DFT results

Task: estimate the DFT-PBE result for the Ga-Al-Bi compound GaAlBi2 in R3m.
Answer: D_calc 6.390 g/cm³, average nearest-neighbour interatomic distance 2.789 Å, cell parameter a 4.557 Å, cell parameter along the c axis 22.31 Å and average of the 4 shortest interatomic distances from the Bi site 2.790 Å

Q: What does DFT-PBEsol give for CuGaTe2 (copper gallium telluride) in R3m?
A: The D_calc is 5.986 g/cm³, the average nearest-neighbour interatomic distance is 2.547 Å, the cell parameter a is 4.252 Å, the cell parameter along the c axis is 20.65 Å and the average of the 4 shortest interatomic distances from the Ga site is 2.681 Å.
As measured, CuGaTe2 (chalcopyrite, I-42d) has a density of 5.99 g/cm³.

Q: What does DFT-r2SCAN give for CsCl-type MgAu?
A: The D_calc is 10.54 g/cm³, the average nearest-neighbour interatomic distance is 2.829 Å, the cell parameter a is 3.267 Å and the average of the 8 shortest interatomic distances from the Au site is 2.829 Å.
Experimentally, it has a = 3.259 Å (CsCl type).

Task: estimate the DFT-PBE result for SnSiO4 in P2_1/c.
Answer: D_calc 5.757 g/cm³, average nearest-neighbour interatomic distance 1.831 Å, cell parameter a 5.331 Å, lattice parameter b 4.600 Å, cell parameter along the c axis 5.348 Å and cell angle beta (conventional cell) 112.0 °

Task: estimate the DFT-r2SCAN result for Al6P2As3Sb in P3m1.
Answer: D_calc 4.300 g/cm³, average nearest-neighbour interatomic distance 2.567 Å, cell parameter a 3.680 Å, cell parameter along the c axis 18.78 Å and mean first-shell distance ⟨R⟩ for the Al site 2.617 Å

Task: estimate the DFT-r2SCAN result for InGaP2 (indium gallium phosphide) in R-3m.
Answer: D_calc 5.468 g/cm³, average nearest-neighbour interatomic distance 2.618 Å, cell parameter a 3.751 Å, cell parameter along the c axis 18.43 Å and average of the 6 shortest interatomic distances from the P site 2.657 Å

Q: What does PBE+D3(BJ) give for Sb2O2BrI in P4mm?
A: The D_calc is 6.261 g/cm³, the average nearest-neighbour interatomic distance is 2.580 Å, the cell parameter a is 3.846 Å, the cell parameter along the c axis is 8.648 Å and the average of the 4 shortest interatomic distances from the Sb site is 2.272 Å.

Q: What does r2SCAN+rVV10 give for CdPbO2 (cadmium lead oxide) in P4/nmm?
A: The D_calc is 8.728 g/cm³, the average nearest-neighbour interatomic distance is 2.258 Å, the cell parameter a is 4.113 Å, the cell parameter along the c axis is 7.910 Å and the average of the 4 shortest interatomic distances from the Pb site is 2.359 Å.

Q: What does DFT-PBEsol give for EuTiO3 in Pm-3m (-1.2% biaxial strain in the (110) plane)?
A: The D_calc is 7.157 g/cm³, the average nearest-neighbour interatomic distance is 2.083 Å, the shortest bond length from Ti to its first coordination sphere is 1.916 Å, the maximum distance from Ti to its first-shell neighbors is 1.937 Å and the ε_⊥ (normal to the (110) plane) is 0.935 %.
Experiment gives unstrained EuTiO3 (perovskite type, Pm-3m) a density of 6.952 g/cm³ (X-ray cell volume).

Task: estimate the DFT-PBEsol result for the Hf-Ag compound Hf2Ag in I4/mmm.
Answer: D_calc 12.97 g/cm³, average nearest-neighbour interatomic distance 2.969 Å, cell parameter a 3.174 Å, cell parameter along the c axis 11.81 Å and average of the 12 shortest interatomic distances from the Hf site 3.054 Å

Q: What does DFT-PBE give for CdZnO2 (cadmium zinc oxide) in Cm?
A: The D_calc is 5.977 g/cm³, the average nearest-neighbour interatomic distance is 2.057 Å, the cell parameter a is 12.59 Å, the lattice parameter b is 3.452 Å, the cell parameter along the c axis is 6.066 Å and the cell angle beta (conventional cell) is 117.9 °.

Q: What does DFT-PBEsol give for Ba3RhTaO7 (barium rhodium tantalum oxide) in I4mm?
A: The D_calc is 7.581 g/cm³, the average nearest-neighbour interatomic distance is 2.161 Å, the cell parameter a is 4.057 Å, the cell parameter along the c axis is 21.50 Å and the average of the 6 shortest interatomic distances from the Ta site is 2.009 Å.

Task: estimate the DFT-PBEsol result for Co2Pd3Si10 (cobalt palladium silicide) in I4/mmm.
Answer: D_calc 5.551 g/cm³, average nearest-neighbour interatomic distance 2.379 Å, cell parameter a 3.820 Å, cell parameter along the c axis 29.44 Å and average of the 8 shortest interatomic distances from the Pd site 2.482 Å

Task: estimate the DFT-PBEsol result for Ni in Im-3m.
Answer: D_calc 9.293 g/cm³, average nearest-neighbour interatomic distance 2.388 Å, cell parameter a 2.758 Å and average of the 8 shortest interatomic distances from the Ni site 2.388 Å
In the lab, Ni (bcc, Im-3m) shows a = 2.82 Å (film, for GaAs(001), epitaxial on GaAs(001), grown at 170 K). In the lab, Ni (fcc, Fm-3m) shows a density of 8.9 g/cm³ (298 K).

Q: What does DFT-PBE give for AlGaN2 (aluminum gallium nitride) in R-3m?
A: The D_calc is 5.691 g/cm³, the average nearest-neighbour interatomic distance is 2.072 Å, the cell parameter a is 2.952 Å, the cell parameter along the c axis is 14.47 Å and the average of the 6 shortest interatomic distances from the Al site is 2.057 Å.

Task: estimate the DFT-PBE result for Co2GeSi in P2_1.
Answer: D_calc 7.787 g/cm³, average nearest-neighbour interatomic distance 2.339 Å, cell parameter a 4.528 Å, lattice parameter b 4.530 Å, cell parameter along the c axis 4.544 Å and cell angle beta (conventional cell) 90.63 °

Q: What does DFT-PBEsol give for the Er-Cu-Sn compound ErCuSn in F-43m?
A: The D_calc is 8.874 g/cm³, the average nearest-neighbour interatomic distance is 2.769 Å, the cell parameter a is 6.396 Å and the average of the 8 shortest interatomic distances from the Cu site is 2.769 Å.

Q: What does PBE+D3(BJ) give for Sr2N (strontium nitride) in R-3m?
A: The D_calc is 3.656 g/cm³, the average nearest-neighbour interatomic distance is 2.596 Å, the cell parameter a is 3.814 Å, the cell parameter along the c axis is 20.47 Å and the average of the 3 shortest interatomic distances from the Sr site is 2.596 Å.
Experimentally, it has a density of 3.547 g/cm³ (X-ray) and a = 3.857, c = 20.696 Å (anti-CdCl2 type, neutron powder diffraction).

Q: What does rev-vdW-DF2 give for SnMgS2 (tin magnesium sulfide) in P4mm?
A: The D_calc is 3.521 g/cm³, the average nearest-neighbour interatomic distance is 2.552 Å, the cell parameter a is 4.908 Å, the cell parameter along the c axis is 4.055 Å and the average of the 4 shortest interatomic distances from the S site is 2.634 Å.

Task: estimate the DFT-PBEsol result for FeCr2O4 (iron chromium oxide) in Fd-3m (uniaxial strain ∥ [110]: -2%).
Answer: D_calc 5.294 g/cm³, average nearest-neighbour interatomic distance 1.950 Å, shortest bond length from O to its first coordination sphere 1.939 Å, maximum distance from O to its first-shell neighbors 1.986 Å and mean lateral strain ε_lat 0.665 %
When unstrained FeCr2O4 (chromite, Fd-3m) is measured, the density is 5.1 g/cm³.

Task: estimate the DFT-r2SCAN result for Hf3Nb2Se10 (hafnium niobium selenide) in I4/mmm.
Answer: D_calc 7.440 g/cm³, average nearest-neighbour interatomic distance 2.788 Å, cell parameter a 4.574 Å, cell parameter along the c axis 32.24 Å and mean first-shell distance ⟨R⟩ for the Se site 3.032 Å

Task: estimate the DFT-PBEsol result for V2STe2 in P-6m2 (ferromagnetic (11-20) planes stacked antiferromagnetically).
Answer: D_calc 6.029 g/cm³ and average nearest-neighbour interatomic distance 2.492 Å

Task: estimate the DFT-PBEsol result for MoTiC2 in P-6m2.
Answer: D_calc 5.966 g/cm³, average nearest-neighbour interatomic distance 2.060 Å, cell parameter a 3.569 Å, cell parameter along the c axis 4.235 Å and average of the 5 shortest interatomic distances from the Mo site 2.083 Å

Q: What does DFT-PBE give for PdAs2O6 in P-31m?
A: The D_calc is 5.918 g/cm³, the average nearest-neighbour interatomic distance is 1.915 Å, the cell parameter a is 4.931 Å, the cell parameter along the c axis is 4.694 Å and the average of the 6 shortest interatomic distances from the Pd site is 2.242 Å.
Measurements on it find a = 4.817 Å (5 K, neutron powder diffraction).

Task: estimate the DFT-PBEsol result for Sr2ZrTiO6 (strontium zirconium titanium oxide) in P4/mbm.
Answer: D_calc 5.362 g/cm³, average nearest-neighbour interatomic distance 2.113 Å, cell parameter a 5.613 Å and cell parameter along the c axis 8.065 Å

Task: estimate the DFT-PBEsol result for HfGeSi4N8 in Pm.
Answer: D_calc 4.806 g/cm³, average nearest-neighbour interatomic distance 1.761 Å, cell parameter a 7.856 Å, lattice parameter b 3.009 Å, cell parameter along the c axis 7.879 Å and cell angle beta (conventional cell) 118.1 °

Task: estimate the DFT-PBEsol result for Mg2HfSiP4 in I-4 (at 10 gigapascals).
Answer: D_calc 5.109 g/cm³, average nearest-neighbour interatomic distance 2.409 Å and average of the 4 shortest interatomic distances from the Hf site 2.732 Å

Task: estimate the r2SCAN+D3(BJ) result for BiS2 (bismuth sulfide) in P-3m1.
Answer: D_calc 6.408 g/cm³, average nearest-neighbour interatomic distance 2.775 Å, cell parameter a 4.004 Å, cell parameter along the c axis 5.098 Å and d_min(Bi–any atom) 2.775 Å

Q: What does DFT-PBE give for the Au-Sc-Zn compound AuScZn2 in Fm-3m?
A: The D_calc is 9.333 g/cm³, the average nearest-neighbour interatomic distance is 2.782 Å, the cell parameter a is 6.425 Å and the average of the 8 shortest interatomic distances from the Sc site is 2.782 Å.

Q: What does DFT-PBE give for the Zn-Pt-In compound ZnPt2In3 in R3m?
A: The D_calc is 10.28 g/cm³, the average nearest-neighbour interatomic distance is 2.716 Å, the cell parameter a is 4.508 Å, the cell parameter along the c axis is 22.04 Å and the average of the 4 shortest interatomic distances from the Zn site is 2.746 Å.

Q: What does DFT-PBE give for SrCoOS in Pmmm?
A: The D_calc is 4.383 g/cm³, the average nearest-neighbour interatomic distance is 2.251 Å, the cell parameter a is 3.879 Å, the lattice parameter b is 4.172 Å, the cell parameter along the c axis is 4.556 Å and the average of the 2 shortest interatomic distances from the Co site is 1.939 Å.

Q: What does DFT-PBE give for TaW2O8 (tantalum tungsten oxide) in Cmmm?
A: The D_calc is 8.589 g/cm³, the average nearest-neighbour interatomic distance is 1.950 Å, the cell parameter a is 6.503 Å, the lattice parameter b is 10.47 Å, the cell parameter along the c axis is 3.841 Å and the average of the 6 shortest interatomic distances from the Ta site is 1.971 Å.